Simulation summary

B2 YMg (space group Pm3̄m, #221); GGA-PBE; orientation-averaged shear modulus G: 21.1 GPa; isotropic Young's modulus: 54.1 GPa; Poisson's ratio (polycrystalline average): 0.282; elastic stiffness coefficient c11: 52.7 GPa; elastic stiffness coefficient c12: 35.6 GPa; elastic stiffness coefficient c13: 35.6 GPa [observed: shear modulus 26.8 GPa (Voigt average from measured stiffnesses), C11 53.3 GPa, C12 36.4 GPa]
LuCoC₂ (space group Amm2, #38); AM05; local spin moment on Co: 0.00 μB
Gd₃Ga₅O₁₂ garnet; AM05; average volume per atom: 11.8 Å^3/atom [observed: volume 11.87 Å³/atom (diffraction)]
BaNd₂ZnO₅ (space group I4/mcm, #140); PBE0 (remark: 4f levels left out); calculated band gap: 5.28 eV
Dy2O3 (space group Ia-3); revPBE+D3; average volume per atom: 14.9 Å^3/atom [observed: volume 15.01 Å³/atom (diffraction)]
NaTl-type LiIn; PBE+D3; orientation-averaged shear modulus G: 13.1 GPa; isotropic Young's modulus: 35.5 GPa; Poisson's ratio (polycrystalline average): 0.352; elastic stiffness coefficient c11: 43.2 GPa; elastic stiffness coefficient c12: 38.2 GPa; elastic stiffness coefficient c13: 38.2 GPa [observed: C11 55.89 GPa (single crystal, 293 K, ultrasonic), C12 41.69 GPa (single crystal, 293 K, ultrasonic)]
rubidium titanyl arsenate (space group Pna2₁, #33); GGA-PBE; average volume per atom: 15.5 Å^3/atom [observed: volume 14.90 Å³/atom (295 K, diffraction)]
CuV₂S₄ (space group Fd3̄m, #227); revTPSS; local spin moment on Cu: 0.00 μB; local spin moment on V: 1.22 μB
CsTa3O6(SeO3)2 (space group P-3m1), on the r2SCAN structure; G0W0 from r2SCAN; calculated smallest direct gap: 4.76 eV
orthorhombic copper germanate; HSEsol; local spin moment on Cu: 0.76 μB
AlB2-type holmium diboride; optB88-vdW; cell parameter a: 3.279 Å; c-axis lattice parameter: 3.841 Å [observed: a = 3.273 Å (AlB2 type)]
cobalt carbonate (space group R3̄c, #167); B3LYP; calculated band gap: 4.32 eV
cubic potassium tantalate; B3LYP; orientation-averaged shear modulus G: 131 GPa; isotropic Young's modulus: 322 GPa; Poisson's ratio (polycrystalline average): 0.232; elastic stiffness coefficient c11: 436 GPa; elastic stiffness coefficient c12: 83.1 GPa; elastic stiffness coefficient c13: 83.1 GPa [observed: shear modulus 124 GPa, Young's modulus 316 GPa, Poisson's ratio 0.27, C11 434.4 GPa (cubic perovskite, single crystal, Brillouin scattering), C12 103 GPa (cubic, single crystal, 298 K)]
Rh₂VSn (space group I4/mmm, #139); optB86b-vdW; net magnetic moment μ: 0.30 μ_B/atom
beryllium hexaaluminate (space group P2₁/c, #14); RPBE; average volume per atom: 9.1 Å^3/atom
SbO2 (space group Pna21); GGA-PBEsol; cell parameter a: 5.474 Å; b-axis length: 4.840 Å; c-axis lattice parameter: 11.799 Å [observed: a = 5.434, b = 4.809, c = 11.779 Å (single crystal, single-crystal X-ray diffraction, on the paper's own axes)]
ErSi2 (space group P6/mmm); GGA-PBE; cell parameter a: 4.095 Å; c-axis lattice parameter: 3.873 Å [observed: a = 3.799, c = 4.09 Å (hexagonal, AlB2 type, Si-deficient, also given as ErSi1.7)]
grossite calcium dialuminate; r2SCAN+D3; cell parameter a: 12.812 Å; b-axis length: 8.848 Å; c-axis lattice parameter: 5.434 Å; beta: 106.48 degrees [observed: a = 12.886, b = 8.883, c = 5.442 Å (295 K, powder X-ray diffraction, on the paper's own axes)]
titanium(III) oxychloride (space group Pmmn, #59); BEEF-vdW; net magnetic moment μ: 0.33 μ_B/atom
barium orthotitanate (space group P2₁/c, #14); r2SCAN+D3; formation energy per atom: -3.32 eV per atom [observed: formation enthalpy -538 kcal/mol (298 K)]
Ta4AlC3 (space group P63/mmc); BEEF-vdW (remark: the same as without the splitting, since it is a metal in BEEF-vdW); frequency of the highest optical mode at Γ with LO–TO splitting: 668 cm⁻¹
BeI2 (space group I41/acd), on the r2SCAN+rVV10 structure; diffusion Monte Carlo; energy required to separate the solid into free neutral atoms: 2.73 eV per atom [observed: BeI2 (phase not stated): cohesive energy 2.52 eV per atom (heats of formation)]
BeAlSiO4(OH) (space group P21/c); r2SCAN0; bulk modulus: 166 GPa [observed: bulk modulus 159 GPa (euclase, single crystal, isothermal, pressure derivative assumed 4, static compression)]
gallium arsenide, geometry optimized with r2SCAN; an optimally tuned hybrid with spin-orbit coupling; calculated smallest direct gap: 1.25 eV [observed: band gap 1.43 eV (sphalerite, at Γ)]
yttrium disilicide (space group P6/mmm, #191); r2SCAN+rVV10; average volume per atom: 18.9 Å^3/atom [observed: volume 17.53 Å³/atom (diffraction)]
potassium disilicate (space group Cc, #9); LAK; average volume per atom: 15.2 Å^3/atom [observed: volume 15.15 Å³/atom (150 K, diffraction)]
trigonal cesium bismuth bromide; r2SCAN+rVV10; average volume per atom: 37.8 Å^3/atom [observed: volume 38.79 Å³/atom (diffraction)]
alpha-tin monosulfide; r2SCAN+rVV10, corrected for spin-orbit coupling; formation energy per atom: -0.51 eV per atom [observed: formation enthalpy -100 kJ/mol (298 K)]
RbCuZrSe₃ (space group Cmcm, #63); optB86b-vdW; calculated smallest direct gap: 0.25 eV [observed: band gap 0.95 eV (diffuse reflectance)]
corundum-type Mg₄Ta₂O₉; PBE0 (remark: the highest of several in any direction); zone-centre longitudinal optic mode frequency: 820 cm⁻¹
KZn4(BO3)3 (space group P2/c), on the r2SCAN structure; an optimally tuned hybrid with spin-orbit coupling; calculated band gap: 6.60 eV
tetragonal bismuth oxychloride; vdW-DF-cx; formation energy per atom: -1.42 eV per atom [observed: formation enthalpy -366.9 kJ/mol, or -1.268 eV/atom (298.15 K)]